Computed values

We ran PBEsol on tetragonal magnesium cadmium beryllium telluride (MgCd<sub>2</sub>Be<sub>2</sub>Te<sub>5</sub>) (space group I-4m2) and found that its conduction-band effective mass is 0.15 m₀.

When monoclinic CsRbPb<sub>2</sub>STe<sub>2</sub> (space group Cm) is calculated with PBEsol, the calculated band gap is 0.83 eV.

We ran PET-MAD-S 1.6 (machine-learned potential) on trigonal In<sub>3</sub>PSb<sub>2</sub> (space group P3m1) and found that its V/N is 31.7 Å^3/atom.

We ran LDA on orthorhombic Cs-Rb-Li-Bi compound CsRbLi<sub>4</sub>Bi<sub>2</sub> (space group Pmm2) (remark: doubtful) and found that its m<sub>h</sub>* (harmonic average over directions) is 0.178 m₀.

When hexagonal La-Ir-Pt compound LaIrPt (space group P-6m2) (lattice fixed to that of LaIrNi) is calculated with PBEsol, the resistivity–mean free path product in the basal plane is 35.31 10⁻¹⁶ Ω m² and the bulk resistivity × MFP, c direction is 54.62 10⁻¹⁶ Ω m².

We ran r²SCAN on L12 CrPt<sub>3</sub> (+1.5% (001) biaxial strain) and found that its minimum optical phonon frequency ω<sub>min</sub> at the Γ point (imaginary modes negative) is 110.9 1/cm.

When SnGe (space group Cm) is calculated with r²SCAN, the V/N is 27.5 Å^3/atom.

When SrAgO2 (space group P4/mmm) is calculated with r2SCAN+D3(BJ)-ATM, the density of states within about 0.2 eV of the Fermi energy is 0.152 states/eV per atom, the average v<sub>F</sub> is 8.442 10⁵ m/s, the Drude plasma energy ħω_p averaged over directions is 4.554 eV, the ħω_p,ab is 5.555 eV, the c-axis unscreened plasma energy is 0.713 eV and the product of resistivity and electron mean free path, averaged over directions is 21.34 10⁻¹⁶ Ω m².

When hexagonal TiB<sub>2</sub> is calculated with AM05, the minimum optical phonon frequency ω<sub>min</sub> at the Γ point (imaginary modes negative) is 532.2 1/cm.

When SrLa2Al2 (space group Cmmm) is calculated with HISS, the density of states within about 0.2 eV of the Fermi energy is 0.882 states/eV per atom.

When monoclinic CdHg<sub>3</sub>SSe<sub>3</sub> (space group Pm) is calculated with PBEsol, the v<sub>t</sub> (polycrystal) is 1.393 km/s and the Debye temperature Θ<sub>D</sub> from the average sound velocity is 154.6 K.

When orthorhombic vanadium oxide (V<sub>2</sub>O<sub>5</sub>) (space group Pmmn) (lattice fixed to that of Ta<sub>2</sub>O<sub>5</sub>) is calculated with PBEsol, the calculated band gap is 0.88 eV. Experimentally, unstrained V2O5 (orthorhombic alpha-V2O5, Pmmn) has an optical gap of 2.47 eV (powder, UV-Vis absorption).

When Ta<sub>3</sub>AlC<sub>2</sub> MAX phase (at 16 GPa) is calculated with PET-MAD-S 1.6 (machine-learned potential), the V/N is 12.3 Å^3/atom. As measured, Ta3AlC2 (P63/mmc) at ambient pressure has a volume of 13.18 Å³/atom (293 K, diffraction).

We ran BEEF-vdW on rhombohedral Y<sub>2</sub>TeSe (space group R3m) (remark: doubtful) and found that its average v<sub>F</sub> is 2.818 10⁵ m/s.

We ran r2SCAN+D3(BJ)+SOC on cubic In<sub>4</sub>PBi<sub>3</sub> (space group P-43m) and found that its V/N is 34.6 Å^3/atom.

When orthorhombic Sc-Ga-Al compound Sc<sub>2</sub>GaAl (space group Pmma) is calculated with PBEsol, the calculated band gap is 0.00 eV.

When rhombohedral zinc hafnium oxide (ZnHfO<sub>3</sub>) (space group R3c) is calculated with LDA, the ΔE<sub>f</sub> is -3.15 eV/atom.

When orthorhombic Mg<sub>4</sub>BeSe<sub>2</sub>Te<sub>3</sub> (space group Imm2) is calculated with PBEsol, the conduction-band effective mass is 0.20 m₀.

We ran r²SCAN on Hg2MgSTe2 (space group Cm) and found that its conduction-band effective mass is 0.07 m₀.

When orthorhombic SnSi<sub>3</sub>O<sub>8</sub> (space group Pmmm) is calculated with PBEsol, the conduction-band effective mass is 0.35 m₀.

We ran HSE06+D3(BJ) on monoclinic C<sub>2</sub>HgN<sub>2</sub>S<sub>2</sub> (space group P2<sub>1</sub>/c) and found that its calculated band gap is 3.62 eV.

When monoclinic GeSi<sub>3</sub> (space group P2/m) (-1% (010) biaxial strain) is calculated with r²SCAN, the V/N is 20.4 Å^3/atom.

We ran PET-OMat-S (machine-learned potential) on tetragonal sodium mercury gallium sulfide (NaHg<sub>2</sub>GaS<sub>4</sub>) (space group I-42m) (lattice fixed to that of AgHg<sub>2</sub>GaS<sub>4</sub>) (remark: without LO-TO splitting) and found that its top zone-centre optical mode is 331 1/cm.

When tetragonal Ba-Sr-Au compound Ba<sub>2</sub>SrAu (space group P4/mmm) is calculated with LDA, the ΔE<sub>f</sub> is -0.28 eV/atom.